crystal; space group; case; theory; volume per atom [A^3/atom]; experimental value
Pb3ZrTi2O9; P4mm; -; PBEsol; 13.1; -
ordered Al0.75In0.25P0.5As0.5; Fmm2; -; GFN1-xTB (tight binding); 22.5; -
hexagonal CdS; -; -1.6% equibiaxial strain in (0001); PET-OMat-S (machine-learned potential); 25.7; unstrained CdS (P63mc): volume = 25.12 Å³/atom (diffraction)
C3Si; P3m1; -; PET-MAD-S 1.6 (machine-learned potential); 8.0; -
CaMg2Sb2; P-3m1; [1-100] axis strained uniaxially by +1.2%; PBEsol; 27.9; unstrained CaMg2Sb2 (P-3m1): volume = 28.51 Å³/atom (diffraction)
Al3NAs2; P3m1; -; MACE-MPA-0 (machine-learned potential); 18.5; -
dhcp Al; P63/mmc; +3% equibiaxial strain in (0001); PBEsol; 16.7; unstrained Al (Fm-3m): volume = 16.60 Å³/atom (diffraction)
GaAlSb2; P-4m2; -; SevenNet-l3i5 (machine-learned potential); 29.9; -
RbTlBi2O4; C2; [100] axis strained uniaxially by +2%; PBE; 23.6; -
gahnite (ZnAl2O4); -; -; MACE-MPA-0 (machine-learned potential); 9.8; volume = 9.46 Å³/atom (diffraction)
SnGe2S3; Cm; -; PBEsol; 20.9; -
ZnSiN2; P3m1; -; revPBE+D3(BJ); 10.4; -
CsLaMoO5; P4/nmm; -; PBE; 19.5; -
ordered HfS1.25Te0.25Se0.5; Cm; -; PET-OMat-S (machine-learned potential); 25.2; -
Na4SnO4; P-1; -4.5% uniaxial strain along [001]; PET-MAD-S 1.6 (machine-learned potential); 14.6; unstrained Na4SnO4 (P-1): volume = 15.05 Å³/atom (293 K, diffraction)
ScAl2BN4; Cm; at 6 GPa; PET-MAD-S 1.6+D3(BJ) (machine-learned potential); 8.8; -
ordered SrHf0.5Ti0.5O3; Pmm2; +3% equibiaxial strain in (001); r2SCAN; 13.6; -
ordered Si0.5Sn0.5; F-43m; -; PET-OMAD-S (machine-learned potential); 26.9; -
NbW3S8; Pmm2; -; r²SCAN+D3(BJ); 18.2; -
Bi; P4/nmm; at 3 GPa; PBE; 32.9; Bi (R-3m) at ambient pressure: volume = 35.07 Å³/atom (78 K, diffraction)
HfTe2; Pa-3; -; LDA; 27.9; -
Sr2SnZrO6; Amm2; -; SevenNet-l3i5 (machine-learned potential); 14.4; -
GaSb; P6/mmm; -; PBEsol; 23.5; -
ordered Ge0.25Si0.75O2; P2/m; -; CHGNet 0.3.0 (machine-learned potential); 8.5; -